First-principles data

triuranium silicide (U3Si) (Pmmn) by DFT (PBE) → ΔH_f -0.17 eV per atom; vs expt.: U3Si (I4/mcm): formation enthalpy = -100 kJ/mol (fluorine bomb calorimetry)
CsBe2F5 (P321) by DFT (PBE) → ΔH_f -3.20 eV per atom
InSn2GeTe (P-3m1) by r2SCAN+rVV10 → ΔH_f -0.15 eV per atom
barium manganate(V) (Ba3Mn2O8) (R-3m) by DFT (r2SCAN) → ΔH_f -2.56 eV per atom
Ni5CdP3 (Cmcm) by DFT (r2SCAN) → ΔH_f -0.37 eV per atom
CoPd2Te2 (Ibam) by DFT (r2SCAN) → ΔH_f -0.23 eV per atom
U4CrSi3 (I4/mcm) by DFT (r2SCAN) → ΔH_f -0.32 eV per atom
CeRuAl (P-62m) by DFT (r2SCAN) → ΔH_f -0.57 eV per atom
NaCaGa2Sn2 (P63/mmc) by DFT (r2SCAN) → ΔH_f -0.40 eV per atom
K3SbSe3 (P213) by r2SCAN+rVV10 → ΔH_f -1.13 eV per atom
CoIBr (Cc) by r2SCAN+U → ΔH_f -0.50 eV per atom
lanthanum gallate (LaGaO3) (Imma) by DFT (r2SCAN) → ΔH_f -2.96 eV per atom